According to PET-OMat-S+D3(BJ) (machine-learned potential), GaSbSSe3 in P1 has a lowest optical phonon frequency at Γ (imaginary shown as negative) of 40.56 cm-1.
At the HSE level, tetragonal Mn2Pt3 in I4/mmm (remark: not the ground state) shows a formation energy per atom of -0.66 eV/atom.
At the WC level, hexagonal Ca3Mg3In2 in P-62m (remark: doubtful) shows an electronic DOS in a window of about ±0.2 eV centered on the Fermi energy of 0.548 states/eV per atom.
According to r²SCAN, tetragonal SrMgPd6 in P4/mmm has a phonon-limited in-plane resistivity ρab at 300 K of 17.36 micro-ohm cm, a phonon resistivity ρph parallel to c at T = 300 K of 16.79 micro-ohm cm, a total EPC strength λ of 0.304 and a mean free path of electrons at 300 K of 12.35 nm.
According to BLYP, tetragonal K2InH5 in P4/mmm has a calculated Eg (direct) of 1.709 eV.
According to Stillinger-Weber (force field), wurtzite CdSe has a lowest optical phonon frequency at Γ (imaginary shown as negative) of 73.83 cm-1.
According to GGA-PBEsol, hexagonal La2Ni2AsP in P-6m2 has a resistivity ρ at 300 K of 37.5 micro-ohm cm.
According to r²SCAN+D3(BJ), orthorhombic MgCd4TeS4 in Imm2 (remark: doubtful) has an average high-frequency dielectric constant of 5.469 and a direction-averaged n(0) of 2.339.
At the HSE level, monoclinic MgCd2BiClI2 in Pm shows a me* of 0.16 m0.
At the r²SCAN level, tetragonal ordered Nb0.25Ta0.75 in P4_2/mmc (lattice parameters set to NbW3 values) shows an electronic DOS in a window of about ±0.2 eV centered on the Fermi energy of 1.011 states/eV per atom.
At the r²SCAN level, Ga5NP4 in Imm2 shows a formation energy per atom of -0.44 eV/atom.
At the LDA level, CaMnS2O8 in C2/m shows a magnetization M of 0.42 Bohr magnetons per atom.
When HgTe (F-43m) is measured, the volume is 33.85 Å³/atom (diffraction). At the GGA-PBEsol level, HgTe in F-43m shows a volume per atom of 34.5 Å³/atom.
At the GGA-PBEsol level, tetragonal Y2RuSi in P4/mmm (lattice parameters set to Y2RuAl values) shows an electronic DOS in a window of about ±0.2 eV centered on the Fermi energy of 0.487 states/eV per atom, an average band velocity magnitude at EF of 5.394 10⁵ m/s, a ħω_p (directional average) of 4.749 eV, an in-plane Drude plasma frequency of 4.400 eV, a c-axis Drude plasma frequency of 5.380 eV and a directionally averaged resistivity–mean free path product of 13.91 10⁻¹⁶ Ω m².
At the PET-MAD-S 1.6 (machine-learned potential) level, rhombohedral CdLuAsS in R3m shows a formation energy per atom of -1.01 eV/atom.
At the HSE level, orthorhombic WS3 in Imma shows a volume per atom of 19.1 Å³/atom.
According to r²SCAN, lautite (CuAsS) has a lowest optical phonon frequency at Γ (imaginary shown as negative) of 44.61 cm-1, a κl,avg (300 K) of 8.556 W/(m·K) and a mean κ_lat of the monoisotopic crystal at T = 300 K of 8.597 W/(m·K).
As measured, TaRh (phase not stated) has a band gap of 0 eV (a metal, no gap). According to HSEsol, tetragonal TaRh in P4/mmm has a calculated energy band gap of 0.00 eV.
According to GGA-PBEsol, monoclinic ZnInGaZrN4 in Pm has a me* of 0.18 m0.
At the HSE level, monoclinic Ge2SnTe2S2 in Cm shows a calculated energy band gap of 0.00 eV.
At the SCAN+rVV10 level, LaRhZnGe2 in I-4m2 shows an electronic DOS in a window of about ±0.2 eV centered on the Fermi energy of 0.507 states/eV per atom.
At the r²SCAN level, rhombohedral Li2NaInCl6 in R3 ((10-10) in-plane biaxial strain of -0.8%) shows a calculated Eg (direct) of 4.370 eV.
At the r²SCAN level, orthorhombic Sn2Pb2SSe2Te in Pmm2 (remark: doubtful: the cell and its end members may not have kept one structure) shows a ΔH_mix relative to Pb4SSe2Te (Pmm2) and Sn4SSe2Te (Pmm2) of 3.082 meV/atom.
According to PET-OMAD-S (machine-learned potential), tetragonal LaZrSi in P4/nmm has a bulk modulus of 68 GPa.
According to GGA-PBEsol, La2Ag3Al in Cm (remark: without LO-TO splitting) has an ω_max(Γ) of 255 cm-1.
According to PET-OMat-S (machine-learned potential), LaMnBiO6 in P312 (remark: not the ground state) has a Hill shear modulus of 47.51 GPa, a modulus of elasticity (Hill average) of 126.2 GPa, a c11 of 211.8 GPa, a c12 of 110.9 GPa, a c13 of 83.11 GPa and a c33 of 150.6 GPa.
According to r²SCAN+SOC, cubic Ir7Ga in Fm-3m has an electronic DOS in a window of about ±0.2 eV centered on the Fermi energy of 0.787 states/eV per atom.
At the TPSS level, monoclinic Sc6AsP2S3 in C2/m (remark: doubtful: it includes the strain energy of another functional's geometry) shows a ΔH_mix relative to Sc2AsS (R-3m) and Sc2PS (R-3m) of 1.768 meV/atom.
At the PBEsol+DMFT level, tetragonal Mg4TiAg in P4/mmm shows a long-time d-shell moment in the paramagnet (maximum over sites) of 0.822 μB, a largest unscreened (instantaneous) d-shell local moment of 1.963 μB and a ratio of the quasiparticle effective mass to the band mass of 1.544.
According to r²SCAN, orthorhombic ordered In0.5Ga0.5P in Cmmm (at 3 GPa) has a maximum distance from In to its first-shell neighbors of 2.554 Å and a volumetric change of -3.853 %.
According to r²SCAN+rVV10, LaGaIn2O6 in R-3 has a calculated Eg (direct) of 3.070 eV.
According to GGA-PBEsol, SrCaAu2Zn2 in C2/m has a volume per atom of 22.6 Å³/atom.